Calculated properties

At the DFT-PBEsol level, tetragonal Ba2ZrTaO6 (P4/mmm) shows a single-crystal elastic constant C33 of 351.5 GPa, a single-crystal elastic constant C44 of 81.95 GPa, a ν (Hill average) of 0.262, a polycrystalline longitudinal elastic wave velocity vl of 6.403 km s⁻¹, a transverse sound velocity vt of the polycrystalline aggregate of 3.635 km s⁻¹ and a θD from elastic constants of 498.4 K.
At the DFT-PBE level, tetragonal ScIn2AlN4 (P-42m) shows a single-crystal elastic constant C33 of 173.7 GPa, a single-crystal elastic constant C44 of 83.74 GPa, a ν (Hill average) of 0.319, a polycrystalline longitudinal elastic wave velocity vl of 6.466 km s⁻¹, a transverse sound velocity vt of the polycrystalline aggregate of 3.331 km s⁻¹ and a θD from elastic constants of 459.0 K.
According to PBE+D3(BJ), trigonal InGa3TeSe3 (P3m1) has a single-crystal elastic constant C33 of 34.46 GPa and a single-crystal elastic constant C44 of 10.60 GPa.
At the rev-vdW-DF2 level, α-SnO (P4/nmm) shows a single-crystal elastic constant C33 of 32.93 GPa, a single-crystal elastic constant C44 of 27.41 GPa and a ν (Hill average) of 0.243.
Experimentally, ZnSe (F-43m) has a Poisson's ratio of 0.29, a longitudinal speed of sound of 4.27 km/s (298 K), a transverse speed of sound of 2.46 km/s and a Debye temperature of 270 K (calorimetric, T to 0 limit, from fit to heat capacity data). At the DFT-PBE level, wurtzite ZnSe shows a single-crystal elastic constant C33 of 112.3 GPa, a single-crystal elastic constant C44 of 22.23 GPa, a ν (Hill average) of 0.296, a polycrystalline longitudinal elastic wave velocity vl of 4.262 km s⁻¹, a transverse sound velocity vt of the polycrystalline aggregate of 2.293 km s⁻¹ and a θD from elastic constants of 265.5 K.
According to DFT-PBE, In2AlAs3 (I-4m2) (on the lattice of In2AlP3) has a single-crystal elastic constant C33 of 111.5 GPa, a single-crystal elastic constant C44 of 38.25 GPa, a ν (Hill average) of 0.357, a polycrystalline longitudinal elastic wave velocity vl of 4.840 km s⁻¹, a transverse sound velocity vt of the polycrystalline aggregate of 2.283 km s⁻¹ and a θD from elastic constants of 263.8 K.
According to DFT (LDA), calcite-type InBO3 has a single-crystal elastic constant C33 of 187.5 GPa, a single-crystal elastic constant C44 of 72.89 GPa, a ν (Hill average) of 0.317, a polycrystalline longitudinal elastic wave velocity vl of 7.021 km s⁻¹, a transverse sound velocity vt of the polycrystalline aggregate of 3.638 km s⁻¹ and a θD from elastic constants of 558.0 K.
According to rVV10, trigonal ordered W0.5Mo0.5Se2 (P-3m1) has a single-crystal elastic constant C33 of 55.60 GPa, a single-crystal elastic constant C44 of 14.14 GPa and a ν (Hill average) of 0.236.
At the rVV10 level, hexagonal TaWTe4 (P-6m2) shows a single-crystal elastic constant C33 of 49.05 GPa, a single-crystal elastic constant C44 of 14.42 GPa and a ν (Hill average) of 0.243.
At the PBE+D3(BJ) level, trigonal ordered Zr0.5Ti0.5Se2 (P-3m1) (on the lattice of ZrTiS4) shows a single-crystal elastic constant C33 of 149.2 GPa, a single-crystal elastic constant C44 of 43.14 GPa and a ν (Hill average) of 0.253.
At the DFT-PBE level, LiBaGaF6 (P312) shows a single-crystal elastic constant C33 of 81.73 GPa and a single-crystal elastic constant C44 of 30.60 GPa.
According to DFT (r2SCAN), rhombohedral NaBiSe2 (R-3m) has a single-crystal elastic constant C33 of 53.45 GPa, a single-crystal elastic constant C44 of 23.23 GPa, a ν (Hill average) of 0.243, a polycrystalline longitudinal elastic wave velocity vl of 3.412 km s⁻¹, a transverse sound velocity vt of the polycrystalline aggregate of 1.988 km s⁻¹ and a θD from elastic constants of 219.1 K.
At the DFT-PBEsol level, Hf2Ta3C5 (R-3m) shows a single-crystal elastic constant C33 of 559.0 GPa and a single-crystal elastic constant C44 of 251.0 GPa.
According to DFT (r2SCAN), hexagonal InGaO3 (P63/mmc) has a single-crystal elastic constant C33 of 297.4 GPa, a single-crystal elastic constant C44 of 101.7 GPa, a ν (Hill average) of 0.316, a polycrystalline longitudinal elastic wave velocity vl of 6.778 km s⁻¹, a transverse sound velocity vt of the polycrystalline aggregate of 3.516 km s⁻¹ and a θD from elastic constants of 519.0 K.
Experimentally, PtSe2 (layered, P-3m1) has a C33 of 31.8 GPa (film, low-frequency Raman and coherent phonon spectroscopy). According to PBE+D3(BJ), 1T-PtSe2 has a single-crystal elastic constant C33 of 61.68 GPa and a single-crystal elastic constant C44 of 45.07 GPa.
According to DFT (r2SCAN), trigonal Al3As2Sb (P3m1) has a single-crystal elastic constant C33 of 138.9 GPa, a single-crystal elastic constant C44 of 34.95 GPa, a ν (Hill average) of 0.249, a calculated Vickers hardness (empirical relation) of 6.006 GPa, a polycrystalline longitudinal elastic wave velocity vl of 5.519 km s⁻¹ and a transverse sound velocity vt of the polycrystalline aggregate of 3.193 km s⁻¹.
In experiments on Si3N4 (P63/m), the C33 is 574 GPa (single crystal, Brillouin scattering) and the C44 is 124 GPa (β). According to BLYP, β-Si3N4 (started as P63/m) has a single-crystal elastic constant C33 of 508.3 GPa and a single-crystal elastic constant C44 of 104.2 GPa.
At the DFT-PBE level, wurtzite Si0.5Ge0.5 (P63mc) (started as wurtzite) shows a single-crystal elastic constant C33 of 178.0 GPa, a single-crystal elastic constant C44 of 44.17 GPa and an energy per atom referenced to the P63mc structure of 2.61 meV atom⁻¹.
At the GFN1-xTB (tight binding) level, tetragonal CSi7 (P-4m2) shows a single-crystal elastic constant C33 of 154.3 GPa, a single-crystal elastic constant C44 of 67.29 GPa, a ν (Hill average) of 0.283, a calculated Vickers hardness (empirical relation) of 8.214 GPa, a polycrystalline longitudinal elastic wave velocity vl of 8.833 km s⁻¹ and a transverse sound velocity vt of the polycrystalline aggregate of 4.863 km s⁻¹.
At the DFT (LDA) level, trigonal CdZn2Se3 (P3m1) shows a single-crystal elastic constant C33 of 117.6 GPa, a single-crystal elastic constant C44 of 21.10 GPa, a ν (Hill average) of 0.332, a polycrystalline longitudinal elastic wave velocity vl of 4.167 km s⁻¹, a transverse sound velocity vt of the polycrystalline aggregate of 2.091 km s⁻¹ and a θD from elastic constants of 243.3 K.
At the DFT-PBEsol level, ZrHfO4 (P-4m2) shows a single-crystal elastic constant C33 of 325.1 GPa, a single-crystal elastic constant C44 of 29.45 GPa and a ν (Hill average) of 0.333.
According to optB88-vdW, Janus SnSSe (P3m1) has a single-crystal elastic constant C33 of 30.40 GPa and a single-crystal elastic constant C44 of 10.06 GPa.
At the DFT-PBE level, tetragonal Ba2ZrPbO6 (P4/mmm) shows a single-crystal elastic constant C33 of 242.2 GPa, a single-crystal elastic constant C44 of 69.13 GPa, a ν (Hill average) of 0.254, a polycrystalline longitudinal elastic wave velocity vl of 5.655 km s⁻¹, a transverse sound velocity vt of the polycrystalline aggregate of 3.249 km s⁻¹ and a θD from elastic constants of 429.4 K.
At the DFT-PBE level, trigonal Cu2InAlO4 (P-3m1) shows a single-crystal elastic constant C33 of 407.2 GPa and a single-crystal elastic constant C44 of 25.45 GPa.
At the DFT-PBE level, rhombohedral Cs2FCl (R-3m) shows a single-crystal elastic constant C33 of 25.27 GPa and a single-crystal elastic constant C44 of 9.73 GPa.
At the GFN1-xTB (tight binding) level, trigonal AgCuCl2 (P3m1) shows a single-crystal elastic constant C33 of 81.34 GPa and a single-crystal elastic constant C44 of 6.41 GPa.
According to DFT-PBE, trigonal Ga2O3 (P-3m1) has a single-crystal elastic constant C33 of 6.91 GPa and a single-crystal elastic constant C44 of 8.14 GPa.
According to r2SCAN+D3(BJ), hexagonal ordered In0.5Ga0.5S (P-6m2) has a single-crystal elastic constant C33 of 39.12 GPa, a single-crystal elastic constant C44 of 10.00 GPa and a ν (Hill average) of 0.259.
At the vdW-DF-C09 level, tetragonal AlAsO4 (I-4) shows a single-crystal elastic constant C33 of 44.93 GPa, a single-crystal elastic constant C44 of 16.58 GPa, a ν (Hill average) of 0.283, a polycrystalline longitudinal elastic wave velocity vl of 3.696 km s⁻¹, a transverse sound velocity vt of the polycrystalline aggregate of 2.034 km s⁻¹ and a θD from elastic constants of 274.6 K.
At the DFT-PBE level, rhombohedral Sc2InGaO6 (R3) shows a single-crystal elastic constant C33 of 239.2 GPa, a single-crystal elastic constant C44 of 67.23 GPa, a ν (Hill average) of 0.314, a polycrystalline longitudinal elastic wave velocity vl of 7.114 km s⁻¹, a transverse sound velocity vt of the polycrystalline aggregate of 3.704 km s⁻¹ and a θD from elastic constants of 542.1 K.
According to rev-vdW-DF2, P-AuBr has a single-crystal elastic constant C33 of 20.74 GPa, a single-crystal elastic constant C44 of 8.03 GPa and a ν (Hill average) of 0.318.
According to r2SCAN+D3(BJ), trigonal Cu2InGaO4 (P-3m1) has a single-crystal elastic constant C33 of 439.5 GPa, a single-crystal elastic constant C44 of 23.18 GPa, a ν (Hill average) of 0.364, a polycrystalline longitudinal elastic wave velocity vl of 5.831 km s⁻¹, a transverse sound velocity vt of the polycrystalline aggregate of 2.700 km s⁻¹ and a θD from elastic constants of 394.0 K.